compound & space group & functional & remark & result & measured \\
\hline
monoclinic GeP & - & LAK & - & formation energy from the elements -0.02 eV per atom & formation enthalpy -21 kJ/mol (298.15 K) \\
Ni2YB2C & I4/mmm & LAK & - & P-wave velocity 6.96 km s⁻¹; transverse sound velocity v_t 3.70 km s⁻¹; θ_Debye 547 K & Debye temperature 533 K (single crystal, calorimetric, relaxation calorimetry) \\
portlandite CaO2H2 & - & revTPSS & - & formation energy from the elements -1.80 eV per atom & formation enthalpy -235.8 kcal/mol (portlandite, 298 K) \\
AlB2-type YSi2 & - & revPBE & - & formation energy from the elements -0.51 eV per atom & - \\
Pb3Bi2S6 & Cmcm & PBE0 & it relaxed far from the starting structure & volume 26.2 Å³/atom & volume 25.89 Å³/atom (diffraction) \\
CdCl2-type NiCl2 & R-3m & rVV10 & - & computed minimum vertical gap between the valence and conduction bands 1.43 eV & band gap 4.7 eV \\
L12 Cu3Au & Pm-3m & rev-vdW-DF2 & - & compression modulus 149 GPa & bulk modulus 152 GPa \\
BiO4I & Pca2_1 & PBE0 & - & lattice constant a 5.672 angstrom; b 11.193 angstrom; length of lattice vector c 5.752 angstrom & a = 5.658, b = 11.039, c = 5.748 Å (296 K, diffraction, on the paper's own axes) \\
9R-RuBaO3 & R-3m & r2SCAN+D3 & the same as without the splitting, since it is a metal in r²SCAN+D3 & ω_max(Γ) with LO-TO splitting 643 1/cm & - \\
Heusler SnMnRh2 & - & r2SCAN+rVV10 & - & volume 15.1 Å³/atom & volume 15.20 Å³/atom (diffraction) \\
CuN3 & I41/a & B3LYP & of the electrons alone, at long wavelengths & index of refraction (n) 1.60; optical birefringence 0.707 & - \\
B2 MgY & Pm-3m & optB86b-vdW & - & lattice constant a 3.774 angstrom & a = 3.796 Å (experiment quoted from Pearson's Handbook) \\